Crystal & Symmetry & experiment & Theory & Remark & Volume [Å³ per atom] \\
\hline
CaPb$_{2}$Te$_{3}$ & P$\bar{3}$m1, no. 164 & - & r²SCAN & - & 34 \\
fergusonite YNbO4 & C2/c & volume = 12.36 Å³/atom (diffraction) & GGA-PBEsol & - & 12 \\
Ti$_{5}$V$_{3}$N$_{2}$ & I4/mmm, no. 139 & - & HISS & - & 13 \\
VCdI$_{4}$ & C2/m, no. 12 & - & r2SCAN+D3(BJ) & - & 34 \\
TaSnS2Se2 & P-1 & - & r2SCAN+D3(BJ) & - & 24 \\
Mg$_{2}$Pd$_{5}$Ag$_{5}$ & C2/m, no. 12 & - & EAM (force field) & doubtful: it relaxed to a cell whose proportions differ from the given one's by over 8% & 17 \\
YCu$_{4}$Ga$_{2}$ & I4/mmm, no. 139 & - & SevenNet-l3i5 (machine-learned potential) & - & 15 \\
Ti2TaCo3 & Imma & - & EAM (force field) & - & 14 \\